Q: What does HSE03+SOC give for a film with its surfaces parallel to the (112̄0) planes of Co₂NiSi₃ (cobalt nickel silicide) (thickness ≈ 8 Å, indexed as {110} in the underlying cubic cell)?
A: The electronic DOS in a window of about ±0.2 eV centered on the Fermi energy is 0.435 states/eV per atom.

Q: What does r2SCAN+rVV10 give for Rb₂AgNiF₆ (rubidium silver nickel fluoride) [Fm3̄m]?
A: The magnetic moment is 0.10 μ_B/atom.

In the lab, Ba5Cr5O14 (P-3m1) shows a = 5.732, c = 11.918 Å (5-layer polytype, 280 K, neutron powder diffraction).
Q: What does r2SCAN meta-GGA give for Ba₅Cr₅O₁₄ (barium chromium oxide) [P3̄m1] (remark: not the ground state)?
A: The a-axis lattice constant is 5.734 Å and the unit cell dimension c is 11.96 Å.

Task: estimate the r2SCAN meta-GGA result for Fe₂Co₄CGe₂(101) [I4/mmm] (d_slab = 4.1 Å).
Answer: electronic DOS in a window of about ±0.2 eV centered on the Fermi energy 0.540 states/eV per atom, spin polarization around the Fermi energy -33.94 % and highest spin magnetic moment among all atomic sites 2.654 μB

Task: estimate the MVS result for vysotskite (PdS) [P42/m].
Answer: computed highest occupied to lowest unoccupied eigenvalue gap 0.095 eV

Q: What does GGA-PBEsol give for the (110) surface of M-type GdTaO4 [C2/c] (14.4 Å film)?
A: The surface energy is 1.07 J/m^2.

Q: What does r2SCAN+D3(BJ) give for an atomically thin sheet of NbTi₂Mo₂S₁₀ (niobium titanium molybdenum sulfide) [Cm] (1-layer-thick film)?
A: The electron work function is 6.18 eV.

Q: What does r2SCAN+SOC give for substitutional Ti on the Nb site (Ti_Nb) in Nb₂Ru₆B (niobium ruthenium boride) [Fm3̄m] (1-in-8 replacement) (remark: doubtful: the average over energy may be far from the value at the Fermi level itself, and can even change the other way)?
A: The electronic DOS in a window of about ±0.4 eV centered on the Fermi energy is 0.708 states/eV per atom.

Q: What does PET-MAD-S 1.6 (machine-learned potential) give for SnPt₂STe₅ [Cm] (remark: doubtful: it includes the strain energy of another functional's geometry)?
A: The formation enthalpy is -0.32 eV atom⁻¹.

Q: What does r2SCAN meta-GGA give for neutral antisite Al on the Cu sublattice (Al_Cu) in intermetallic Pt₂CuAl₆ [Immm] (supercell of 36 atoms) (remark: doubtful)?
A: The electronic DOS in a window of about ±0.4 eV centered on the Fermi energy is 0.366 states/eV per atom.

Q: What does r2SCAN meta-GGA give for neutral antisite Hf on the Ti sublattice (Hf_Ti) in HfTiMo₂N₂ (hafnium titanium molybdenum nitride) [Pm] (supercell of 24 atoms)?
A: The electronic DOS in a window of about ±0.4 eV centered on the Fermi energy is 0.420 states/eV per atom.

Task: estimate the rVV10+SOC result for a (111) film of V (about 8 Å thick, with Ti for the outermost V).
Answer: electron work function 3.35 eV

Q: What does HSE06 hybrid DFT give for the (11-20) surface of LiTaO2 [P63/mmc] (4.3 Å film) (remark: doubtful: it includes the strain energy of another functional's geometry)?
A: The surface energy is 2.35 J/m^2.

Task: estimate the TM result for intermetallic AuBi [P6₃/mmc].
Answer: electronic DOS in a window of about ±0.4 eV centered on the Fermi energy 0.406 states/eV per atom

Q: What does r2SCAN+D3(BJ)-ATM+SOC give for the (001) surface of ScHf₄N₄ (scandium hafnium nitride) [I4/m] (d_slab = 9.0 Å)?
A: The electron work function is 2.53 eV.

Task: estimate the GAM result for substitutional Ra on the Cs site (Ra_Cs) (site 2 of 2) in CsFeF₄ (cesium iron fluoride) [P4/nmm] (1-in-4 replacement) (remark: not the ground state; doubtful: the cell's symmetry or starting geometry may have kept it from a lower structure).
Answer: energy of substitution -3.08 eV